Simulation summary

Compound & Space group & experiment & Functional & Remark & Highest phonon wavenumber at q = 0 (without LO–TO splitting) [cm^-1] \\
\hline
rhombohedral Mg₂MnWO₆ & R3 & - & r2SCAN+U & without LO-TO splitting & 792 \\
BaZnO$_2$ & #152 & - & r2SCAN+rVV10 & without LO-TO splitting & 639 \\
Sc$_2$Ti$_2$O$_7$ & #12 & - & r2SCAN & without LO-TO splitting & 886 \\
In$_2$TeO$_6$ & #150 & - & HSE06 & without LO-TO splitting & 790 \\
ordered Hg$_{0.25}$Zn$_{0.75}$S & #31 & - & r2SCANh & without LO-TO splitting & 337 \\
ordered Mg$_{0.25}$Zn$_{0.75}$O & #8 & - & r2SCANh & without LO-TO splitting & 563 \\
GaCl2 & Pnna & - & r2SCANh & without LO-TO splitting & 383 \\
Ga$_2$GeTe & #122 & - & HSE06+D3 & without LO-TO splitting & 308 \\
BaHgS$_2$ & #26 & - & r2SCANh & without LO-TO splitting & 361 \\
Ba$_3$Lu$_2$O$_6$ & #139 & - & r2SCANh & without LO-TO splitting & 585 \\
GdGa$_3$(BO$_3$)$_4$ & #155 & highest zone-centre phonon 1343 cm⁻¹ (powder, IR absorption in KBr) & r2SCAN & without LO-TO splitting & 1328 \\
Y3SbO7 & Cmcm & - & r2SCAN & without LO-TO splitting & 798 \\